Task: estimate the HSE06@PBE result for the (11-20) surface of Zn2AsI [P3m1] (8.3 Å film).
Answer: calculated lowest direct band-gap energy E_dir 2.421 eV

Q: What does BLYP give for the (110) surface plane of cubic diamond (carbon) (3.8 Å film, hydrogen-capped) (remark: doubtful)?
A: The calculated lowest direct band-gap energy E_dir is 3.962 eV.
As measured, bulk C (Fd-3m) has a smallest direct gap of 7.3 eV (ultraviolet reflectance with Kramers-Kronig analysis).

Q: What does PW91 give for the (11-20) surface of Fe2SeTe [P-6m2] (7.8 Å film) (remark: doubtful)?
A: The WF is 4.47 eV.

Q: What does WC give for W-site Bi in rhombohedral TaWMoN₃ (tantalum tungsten molybdenum nitride) [R3, No. 146] (under +0.75% of biaxial strain in the (0001) plane, 1 in 4) (remark: doubtful: it includes the strain energy of another functional's geometry)?
A: The substitution energy is 3.82 eV.

Task: estimate the DFT (LDA) result for neutral H in an interstitial position in orthorhombic GeSi₂N₄ [Imma, No. 74] (28-atom cell).
Answer: calculated widest band gap in the vicinity of the Fermi level 1.771 eV and calculated E_gap (HOMO-LUMO) 0.000 eV

Task: estimate the rev-vdW-DF2 result for neutral Kr in an interstitial position in trigonal Sn₃GeS₄Se₄ [P3̄m1, No. 164] (36-atom cell, from the pure elements).
Answer: defect formation enthalpy ΔHf 1.68 eV

Q: What does rev-vdW-DF2 give for a sheet of Janus SnSSe [P3m1] (5 layers) (remark: doubtful)?
A: The E_vac − E_CBM is 6.32 eV.

Q: What does DFT-PBEsol give for monoclinic W₃Ge₂Si₄ [C2/m, No. 12]?
A: The E_f is -0.29 eV per atom.

Task: estimate the DFT (LDA) result for the (001) surface of Sc4InN5 [I4/m] (6.8 Å film) (remark: doubtful: it includes the strain energy of another functional's geometry).
Answer: surface energy σ 1.43 J/m^2

Q: What does DFT-PBE give for body-centered cubic metallic lithium?
A: The DOS within ~0.2 eV of EF is 0.480 states/eV per atom and the ⟨vF⟩ is 8.388 10⁵ m/s.

Task: estimate the DFT (r2SCAN) result for neutral antisite Fe on the Se sublattice in hexagonal Fe₂Se₃O₉ [P6₃/m, No. 176] (28-atom cell) (remark: not the ground state).
Answer: M_tot per cell 22 μ_B and maximum site-projected spin moment 4.107 μ_B

Task: estimate the PBE+D3(BJ) result for α-anhydrous magnesium chloride [R3̄m, No. 166].
Answer: lattice parameter along the a axis 3.617 Å, c lattice constant 17.57 Å, density 2.382 g/cc, mean distance to the closest neighbouring atom 2.501 Å and average layer spacing d_avg 5.857 Å
In experiments on MgCl2 (R-3m), a = 3.632, c = 17.795 Å and the density is 2.325 g/cm³ (chloromagnesite).

Task: estimate the PET-OMAD-S (machine-learned potential) result for neutral H in an interstitial position in monoclinic PtPdSe₄ (platinum palladium selenide) [P2/m, No. 10] (24-atom cell, from the pure elements) (remark: doubtful: it includes the strain energy of another functional's geometry).
Answer: defect formation enthalpy ΔHf 0.29 eV

Q: What does r²SCAN+D3(BJ) give for a (100)-oriented monoclinic carborundum surface [C2/m, No. 12] (5.0 Å film)?
A: The calculated electronic band gap is 0.00 eV.
As measured, bulk SiC (4H, P63mc) has a band gap of 3.2 eV (298 K).

Task: estimate the DFT-PBEsol result for a (100)-oriented orthorhombic GeSiO₄ surface [Pmn2₁, No. 31] (5.6 Å film).
Answer: mean distance to the closest neighbouring atom 1.716 Å, extent of the slab's atomic coordinates along the surface normal 5.903 Å and minimum atomic pair distance r_min 1.671 Å

Q: What does MACE-MPA-0 (machine-learned potential) give for the (100) surface of Fe4Co [C2/m] (11.4 Å film)?
A: The surface energy σ is 2.83 J/m^2.